| compound | symmetry | case | method | remark | result | experiment |
|---|---|---|---|---|---|---|
| C10H6Te2 | P-1 | - | rVV10 | - | mean atomic volume 13 Å3/atom | volume = 13.11 Å³/atom (298 K, diffraction) |
| CoNi | Pm-3m | - | SCAN | - | net magnetic moment μ 1.3 μB/atom | CoNi (alloy, Fm-3m): saturation moment per atom = 1.235 μB (magnetic induction) |
| TiNbSb | P4/nmm | - | HSE06 | - | mean atomic volume 18 Å3/atom | - |
| Al6N5As | R3 | - | PBEsol | - | mean atomic volume 12 Å3/atom | - |
| Hf2Zr2O | P4/mmm | - | PBEsol | - | mean atomic volume 18 Å3/atom | - |
| MnAl2 | P4/mmm | 120° spiral magnetic order | PBEsol | doubtful | largest on-site spin moment 0.504 μ_B; ΔE vs. the calculation with initially parallel spins 42.05 meV per Mn atom | - |
| HfNbSi4C6 | Cm | - | PBEsol | - | mean atomic volume 12 Å3/atom | - |
| InB3N3P | Amm2 | - | AM05 | doubtful: it includes the strain energy of another functional's geometry | formation energy per atom -0.3 eV/atom | - |